First-principles data

Formula; Space group; System; Method; Remark; Result; experimental value
fluorite-type cobalt disilicide; Fm3̄m; (001) biaxial strain, ε = +2.4%; PBE; -; lowest optical phonon at the zone centre (negative if imaginary) 294.6 cm⁻¹; -
Fe₂LuO₄; R3̄m; FM; optB88-vdW; -; "density of states within about 0.2 eV of the Fermi level 0.561 states/eV per atom; spin polarisation near the Fermi level -68.82 %; largest spin moment on one atom 3.808 μB"; -
Pt3SSe5; P3m1; -; HSE06; -; computed band gap 0.00 eV; -
LiH₂OCl; Cmcm; (100) biaxial strain, ε = +0.75%; r2SCAN; -; "energy relative to the unstrained cell 0.222 meV/atom; mean in-plane stress, positive in tension 0.431 GPa"; -
hexagonal gadolinium chloride; -; -; PBEsol; -; volume 23.5 Å³ per atom; volume 24.09 Å³/atom (diffraction)
NbZrC₂; R3̄m; -; LDA; -; "density of states within about 0.2 eV of the Fermi level 0.322 states/eV per atom; mean Fermi velocity 6.206 10⁵ m/s"; -
SnGe7S8; Cm; -; rVV10; -; energy of formation -0.46 eV per atom; -
CoAl (cobalt aluminide); R3̄m; (0001) biaxial strain, ε = -0.5%; r²SCAN+rVV10; -; net moment 0.84 μB per atom; -
Ti3Ru2Al3; Pmm2; +0.8% uniaxial strain along [100]; r2SCAN; -; net moment 0.21 μB per atom; -
Pd₂YSi₂; I4/mmm; -; PET-OMAD-S (machine-learned potential); -; lowest optical phonon at the zone centre (negative if imaginary) 107.6 cm⁻¹; -
antiperovskite PbCa₃O; Pm3̄m; -; PBE; doubtful: it includes the strain energy of another functional's geometry; energy of formation -1.52 eV per atom; -
Sn₂Cu₃Au₂Pd; Pm; -; PBE; -; density of states within about 0.2 eV of the Fermi level 0.289 states/eV per atom; -
PbSi₂Ge₃; Cm; (100) biaxial strain, ε = +2.25%; PBE+rVV10L; -; density of states within about 0.4 eV of the Fermi level 0.135 states/eV per atom; -
Bi2RuFeO6; R3; -; MACE-MPA-0 (machine-learned potential); not the ground state; lowest optical phonon at the zone centre (negative if imaginary) 75.17 cm⁻¹; -
CdHgSbF; P-6m2; on the lattice of CdHgAsF; PBE+D3; -; "density of states within about 0.2 eV of the Fermi level 0.156 states/eV per atom; mean Fermi velocity 7.232 10⁵ m/s"; -
TiKSSe; Pmm2; -; LDA; -; volume 28.2 Å³ per atom; -
Ta5C3Si2; C2/m; at 3 GPa; optB88-vdW; -; density of states within about 0.2 eV of the Fermi level 0.380 states/eV per atom; -
BiAgPI; R3m; -; MACE-MPA-0+D3(BJ) (machine-learned potential); -; "shear modulus (Hill average) 8.76 GPa; Young's modulus (Hill average) 24.57 GPa; elastic constant C11 61.99 GPa; elastic constant C12 32.31 GPa; elastic constant C13 34.59 GPa; elastic constant C33 52.47 GPa"; -
Al₂SrGe₂; P3̄m1; constrained to the SrAl₂Si₂ lattice; PW91; -; density of states within about 0.2 eV of the Fermi level 0.106 states/eV per atom; -
CuAu₂Co; C2/m; (100) biaxial strain, ε = +2%; PBEsol; -; "longest distance from Cu to its first shell of neighbours 2.862 Å; strain normal to the (100) plane -1.829 %"; -
FePd; R3̄m; -; EAM (force field); -; volume 13.3 Å³ per atom; -
NiCrO4; Cmcm; -0.5% uniaxial strain along [100]; r2SCAN; -; "longest distance from Ni to its first shell of neighbours 2.030 Å; mean transverse strain 0.207 %"; -
CoCrO₄ (cobalt chromate); Pnma; +3% shear deformation between [001] and [100]; PET-OMat-S (machine-learned potential); -; "energy relative to the unstrained cell 1.027 meV/atom; shear stress 0.825 GPa"; -
Al₂Ga₂N₃Sb; P3m1; -; PET-OMat-S (machine-learned potential); -; energy of formation -0.68 eV per atom; -
Hg2Zn6S7Se; P3m1; -1% biaxial strain in the (11-20) plane; PBE; -; strain normal to the (11-20) plane 0.931 %; -
ZrHf₄C₂N₃; Imm2; -; MACE-MPA-0 (machine-learned potential); -; bulk modulus 273 GPa; -
GaInS₃; C2/m; (001) biaxial strain, ε = +0.5%; HSE06@PBE; -; computed band gap 1.68 eV; unstrained GaInS3 (P61): band gap 2.73 eV (imaging spectroscopic ellipsometry)
NbTi₂HfSi₈; Pm; -; PBEsol; -; volume 14.7 Å³ per atom; -
rhombohedral cesium germanium chloride; R3m; uniaxial strain ε = -0.75% along [11̄00]; PBE; -; volume 33.5 Å³ per atom; -
SnGe₃O₈; C2/m; uniaxial strain ε = +0.5% along [001]; RPBE; -; hole mass (harmonic mean over directions) 1.375 m_e; -
ZnMg₂O₃; P3̄m1; (0001) biaxial strain, ε = +1%; PBEsol; without LO-TO splitting; top optical phonon 607 cm⁻¹; -
Sc₂YLaO₆; Cm; (001) biaxial strain, ε = +2%; LDA; -; "lattice constant a 13.46 Å; lattice constant b 3.491 Å; lattice constant c 6.235 Å; density 5.342 g/cm³; mean distance to the nearest neighbour 2.080 Å; shortest distance from Sc to its first shell of neighbours 1.968 Å"; -